Calculated properties

MoNa2O4 (space group #12); r2SCAN; formation energy per atom: -2.19 eV atom⁻¹ [observed: MoNa2O4 (Fd-3m): formation enthalpy -2.17 eV/atom (solution calorimetry)]
B2 PdCu (space group Pm-3m), (210) surface; r2SCAN; surface energy: 1.85 J/m^2
NaYTiO4 (space group P-421m); r²SCAN+rVV10; magnetic moment per atom: 0.00 μB per atom
15 nm Ge:Ga ([Ga] = 3×10²⁰ cm⁻³) on Ge:Sb ([Sb] = 3×10¹⁷ cm⁻³) after a 700 °C/2 s anneal; VASP (PBE); active doping level at the surface: 27.2 10¹⁹ cm⁻³
CeSrN2 (space group #166); r²SCAN, with faces that PET-OMat relaxed and DFT didn't; E_form (5 nm NP, MLFF-only slab relaxation): -1.309 eV atom⁻¹
CaBa2NaH7 (space group #1); r2SCAN; ρ: 3.10 g/cm³; formation energy with respect to competing phases: 86 meV/atom; cohesive energy Ec: 2.64 eV atom⁻¹
RuNiGe2(100) (space group #4); r2SCAN (remark: on (100), nearest to Ni); r2SCAN dissociative adsorption energy of CH4 (adjacent fragments): 0.84 eV
tetragonal BiOI (space group #129); r²SCAN, averaged at 300 K; mean hole effective mass mh*: 0.79 m_0